PET-MAD-S 1.6+D3(BJ) (machine-learned potential) predicts that C₆H₁₁NO₂ (space group P1̄, #2) (+0.5% uniaxial strain along [010]) has a strain energy of -0.218 meV per atom.

r²SCAN+D3(BJ) gives NbInS₃ (space group P2₁/m, #11) (on the lattice of AuNbS3) a power reflection coefficient at 589 nm of 33.05 %, a refractive index at a wavelength of 589 nm of 2.803, a k at 589 nm of 1.511, a refractive index at a wavelength of 193 nm of 1.556 and a k at 193 nm of 2.075.

DFT (PBEsol) gives SnGe₄Se₃Te₂ (space group I4mm, #107) (-1% biaxial strain in the (110) plane) (remark: doubtful: the gap is so narrow that the bands may be crossed or inverted) a calculated min. direct gap of 0.219 eV.

PET-OMat-S (machine-learned potential) gives La2PdPtGa4Al8 (space group I4/mmm) a stiffness matrix element C44 of 51.27 GPa, a νH of 0.286, a longitudinal sound velocity vl (polycrystalline) of 4.942 km/s, a S-wave velocity of the polycrystalline material of 2.704 km/s and an elastic Debye temperature θD of 334.5 K.

DFT (PBEsol) gives SrPdNiBiSb (space group P4/nmm) a power reflection coefficient at 589 nm of 41.65 %, a refractive index at a wavelength of 589 nm of 1.714, a k at 589 nm of 2.094, a refractive index at a wavelength of 193 nm of 1.386 and a k at 193 nm of 2.034.

BEEF-vdW gives VTi₃Se₃Te₅ (space group P3m1, #156) a total magnetic moment per atom of 0.08 μB/atom.

DFT-LDA predicts that IrZrSi (space group Pnma, #62) (remark: doubtful: it includes the strain energy of another functional's geometry) has a ΔE relative to P6̄2m of -39.30 meV per atom.

r2SCAN meta-GGA predicts that NbHf₂Si₂Ge (space group Cmmm, #65) has an E_form of -0.40 eV/atom.

r²SCAN+rVV10 predicts that TiLi₂Br₆ (space group P3̄1m, #162) has a calculated min. direct gap of 1.947 eV.

DFT (PBEsol) predicts that β-tungsten silicide (-0.8% uniaxial strain along [1-100]) has a cell volume per atom of 13.3 Å3/atom. Experiment gives unstrained WSi2 (I4/mmm) a volume of 13.48 Å³/atom (diffraction).

DFT (PBEsol) predicts that Mo4CrMn3 (space group P4/mmm) has a density of states N(E) averaged over approximately EF ± 0.2 eV of 1.284 states/eV per atom and a largest on-site spin moment of 0.000 μB.

r2SCAN meta-GGA gives HfZrTa2NbC5 (space group Imm2) (+3% biaxial strain in the (001) plane, other dimensions held) a density of states N(E) averaged over approximately EF ± 0.2 eV of 0.307 states/eV per atom, a strain energy of 43.99 meV per atom and a mean in-plane stress σ∥ (positive = tensile) of 18.72 GPa.

r²SCAN0 predicts that Ti₂BaCaO₆ (space group P4mm, #99) has a calculated min. direct gap of 4.963 eV.

DFT-LDA predicts that YN₂ (space group Fm3̄m, #225) has an E_form of 0.01 eV/atom.

DFT-LDA predicts that C₅FeSe₅ (space group C2/c, #15) (+2% biaxial strain in the (100) plane) has a me* of 3.13 mₑ.

mBEEF predicts that SnZrHf₂O₈ (space group P4̄2m, #111) has a cell volume per atom of 11.2 Å3/atom.